{"compound": "cubic Ni₂AgSn", "space_group": "#225", "method": "PBE", "C44 [GPa]": 69.91, "direction-averaged ωp [eV]": 6.376, "ρ × λ (directional average) [10⁻¹⁶ Ω m²]": 7.717, "ν_VRH": 0.393}
{"compound": "hexagonal MnCuP", "space_group": "#189", "method": "MACE-MPA-0 (machine-learned potential)", "C44 [GPa]": 42.88}
{"compound": "CaF2-type PtAl₂", "method": "PBEsol", "C44 [GPa]": 47.03}
{"compound": "tetragonal CoPd₂Fe", "space_group": "#123", "method": "PET-OMat-S (machine-learned potential)", "C44 [GPa]": 102.9, "ν_VRH": 0.283, "polycrystalline longitudinal elastic wave velocity vl [km s⁻¹]": 5.052, "transverse sound velocity vt of the polycrystalline aggregate [km s⁻¹]": 2.779, "Debye temperature from elastic constants [K]": 386.8}
{"compound": "tetragonal Pt₄AgCuIn₂", "space_group": "#123", "method": "MACE-MPA-0 (machine-learned potential)", "C44 [GPa]": 62.53}
{"compound": "tetragonal CdZnSn₂Sb₄", "space_group": "#82", "method": "MACE-MPA-0 (machine-learned potential)", "C44 [GPa]": 17.91, "ν_VRH": 0.359, "polycrystalline longitudinal elastic wave velocity vl [km s⁻¹]": 3.274, "transverse sound velocity vt of the polycrystalline aggregate [km s⁻¹]": 1.535, "Debye temperature from elastic constants [K]": 158.7}
{"compound": "tetragonal Sr₂PbTiO₆", "space_group": "#123", "method": "SevenNet-l3i5 (machine-learned potential)", "C44 [GPa]": 63.00}
{"compound": "hexagonal GeO₂", "method": "PET-OMat-S (machine-learned potential)", "C44 [GPa]": 34.41, "ν_VRH": 0.210, "polycrystalline longitudinal elastic wave velocity vl [km s⁻¹]": 4.295, "transverse sound velocity vt of the polycrystalline aggregate [km s⁻¹]": 2.601, "Debye temperature from elastic constants [K]": 351.8, "measured": "C44 = 37 GPa (single crystal, Brillouin scattering), longitudinal speed of sound = 4.1 km/s (α-quartz, polycrystal), transverse speed of sound = 2.55 km/s (α-quartz, polycrystal); GeO2 (amorphous): Debye temperature = 307 K (from elastic constants, sound velocities); GeO2 (amorphous, vitreous): Poisson's ratio = 0.197 (298 K)"}
{"compound": "Hf2Zr4CP5", "space_group": "P3m1", "method": "SevenNet-0 (machine-learned potential)", "C44 [GPa]": 99.78, "ν_VRH": 0.296, "polycrystalline longitudinal elastic wave velocity vl [km s⁻¹]": 5.683, "transverse sound velocity vt of the polycrystalline aggregate [km s⁻¹]": 3.058, "Debye temperature from elastic constants [K]": 392.3}
{"compound": "trigonal Sn₃CGe₂", "space_group": "#156", "method": "PET-OMat-S (machine-learned potential)", "C44 [GPa]": 26.95, "ν_VRH": 0.275, "hardness (Vickers, empirical estimate) [GPa]": 4.208, "polycrystalline longitudinal elastic wave velocity vl [km s⁻¹]": 4.003, "transverse sound velocity vt of the polycrystalline aggregate [km s⁻¹]": 2.229, "Debye temperature from elastic constants [K]": 251.6}
{"compound": "tetragonal Hf₂SnSiO₈", "space_group": "#119", "method": "SevenNet-l3i5+D3(BJ) (machine-learned potential)", "C44 [GPa]": 47.26, "ν_VRH": 0.347, "polycrystalline longitudinal elastic wave velocity vl [km s⁻¹]": 6.357, "transverse sound velocity vt of the polycrystalline aggregate [km s⁻¹]": 3.076, "Debye temperature from elastic constants [K]": 449.2}
{"compound": "L12 Fe₃Pd", "space_group": "#221", "method": "PBEsol", "C44 [GPa]": 78.17, "maximum local spin moment [μB]": 2.664, "ν_VRH": 0.398}
{"compound": "In3PAs2", "space_group": "I-4m2", "method": "PBE", "C44 [GPa]": 35.40, "ν_VRH": 0.279, "hardness (Vickers, empirical estimate) [GPa]": 4.041, "polycrystalline longitudinal elastic wave velocity vl [km s⁻¹]": 4.143, "transverse sound velocity vt of the polycrystalline aggregate [km s⁻¹]": 2.292, "Debye temperature from elastic constants [K]": 248.8}
{"compound": "trigonal In₂BSb₃", "space_group": "#164", "method": "MACE-MPA-0 (machine-learned potential)", "C44 [GPa]": 4.23}
{"compound": "cubic Li₃Pb", "space_group": "#225", "system": "with the lattice vectors of Li₃Ge", "method": "PBEsol", "C44 [GPa]": 48.98, "ν_VRH": 0.291, "polycrystalline longitudinal elastic wave velocity vl [km s⁻¹]": 3.907, "transverse sound velocity vt of the polycrystalline aggregate [km s⁻¹]": 2.121, "Debye temperature from elastic constants [K]": 288.3}
{"compound": "trigonal Cd₃SeTe₂", "space_group": "#156", "method": "PET-OMat-S+D3(BJ) (machine-learned potential)", "C44 [GPa]": 10.63, "ν_VRH": 0.365, "polycrystalline longitudinal elastic wave velocity vl [km s⁻¹]": 3.224, "transverse sound velocity vt of the polycrystalline aggregate [km s⁻¹]": 1.488, "Debye temperature from elastic constants [K]": 156.2}
{"compound": "RuCo3GeSi3", "space_group": "R3", "method": "PET-OMat-S (machine-learned potential)", "C44 [GPa]": 95.06, "ν_VRH": 0.294, "polycrystalline longitudinal elastic wave velocity vl [km s⁻¹]": 6.505, "transverse sound velocity vt of the polycrystalline aggregate [km s⁻¹]": 3.514, "Debye temperature from elastic constants [K]": 511.6}
{"compound": "Zn6S5Te", "space_group": "P3m1", "method": "SevenNet-l3i5 (machine-learned potential)", "C44 [GPa]": 16.87, "ν_VRH": 0.346, "polycrystalline longitudinal elastic wave velocity vl [km s⁻¹]": 4.606, "transverse sound velocity vt of the polycrystalline aggregate [km s⁻¹]": 2.236, "Debye temperature from elastic constants [K]": 268.1}
{"compound": "ScCd", "space_group": "Pm-3m", "system": "on the lattice of ScAg", "method": "PBE", "C44 [GPa]": 74.56, "ν_VRH": 0.325}
{"compound": "CaF2-type NiSi₂", "method": "PBEsol", "C44 [GPa]": 75.67}
{"compound": "trigonal In₃ScAl₂N₆", "space_group": "#157", "method": "PET-MAD-S 1.6 (machine-learned potential)", "C44 [GPa]": 65.38, "ν_VRH": 0.308, "polycrystalline longitudinal elastic wave velocity vl [km s⁻¹]": 6.912, "transverse sound velocity vt of the polycrystalline aggregate [km s⁻¹]": 3.641, "Debye temperature from elastic constants [K]": 508.8}
{"compound": "rhombohedral MgCd₃S₃Se", "space_group": "#160", "method": "PET-OMat-S (machine-learned potential)", "C44 [GPa]": 15.48}
{"compound": "tetragonal Zn₂SSe", "space_group": "#115", "method": "SevenNet-0 (machine-learned potential)", "C44 [GPa]": 35.37, "ν_VRH": 0.324, "polycrystalline longitudinal elastic wave velocity vl [km s⁻¹]": 4.630, "transverse sound velocity vt of the polycrystalline aggregate [km s⁻¹]": 2.363, "Debye temperature from elastic constants [K]": 281.8}
{"compound": "simple cubic As", "method": "PBE", "C44 [GPa]": 24.21, "ν_VRH": 0.289, "polycrystalline longitudinal elastic wave velocity vl [km s⁻¹]": 4.665, "transverse sound velocity vt of the polycrystalline aggregate [km s⁻¹]": 2.543, "Debye temperature from elastic constants [K]": 309.0, "measured": "As (rhombohedral, R-3m): Debye temperature = 285 K (mean value)"}
{"compound": "Ag2CdSiSe4", "space_group": "I-4", "method": "MACE-MPA-0 (machine-learned potential)", "C44 [GPa]": 14.63}
{"compound": "trigonal MnZnO₂", "space_group": "#156", "method": "rigid-ion Morse (force field)", "C44 [GPa]": 30.09}
{"compound": "trigonal ScInN₂", "space_group": "#156", "system": "under 5 GPa", "method": "PET-OMat-S (machine-learned potential)", "C44 [GPa]": 48.06, "ν_VRH": 0.360, "polycrystalline longitudinal elastic wave velocity vl [km s⁻¹]": 6.267, "transverse sound velocity vt of the polycrystalline aggregate [km s⁻¹]": 2.932, "Debye temperature from elastic constants [K]": 400.8}
{"compound": "cubic Al", "space_group": "#225", "system": "initial space group I4/mmm", "method": "LDA", "C44 [GPa]": 37.89, "energy relative to the face-centred cubic (fcc) structure [meV per atom]": -5.47, "measured": "C44 = 28.34 GPa (single crystal, 298 K)"}
{"compound": "tetragonal NbP", "space_group": "#109", "method": "PBE", "C44 [GPa]": 100.0, "ν_VRH": 0.258, "polycrystalline longitudinal elastic wave velocity vl [km s⁻¹]": 7.197, "transverse sound velocity vt of the polycrystalline aggregate [km s⁻¹]": 4.109, "Debye temperature from elastic constants [K]": 539.1, "measured": "C44 = 109 GPa (tetragonal non-centrosymmetric, single crystal, 77 K, ultrasound pulse-echo)"}
{"compound": "TaMoN2", "space_group": "P-6m2", "method": "PET-OMat-S (machine-learned potential)", "C44 [GPa]": 186.1}
{"compound": "rhombohedral Au₂AgSn₃", "space_group": "#167", "method": "SevenNet-0 (machine-learned potential)", "C44 [GPa]": 13.17}
{"compound": "alpha-Ta", "method": "PW91", "C44 [GPa]": 70.78, "ν_VRH": 0.356, "polycrystalline longitudinal elastic wave velocity vl [km s⁻¹]": 4.118, "transverse sound velocity vt of the polycrystalline aggregate [km s⁻¹]": 1.947, "Debye temperature from elastic constants [K]": 247.6, "measured": "C44 = 82.5 GPa (single crystal, 293 K, adiabatic), Poisson's ratio = 0.35 (body-centered cubic), longitudinal speed of sound = 4159 m/s (293 K), transverse speed of sound = 2040 m/s (polycrystal), Debye temperature = 240 K (bcc)"}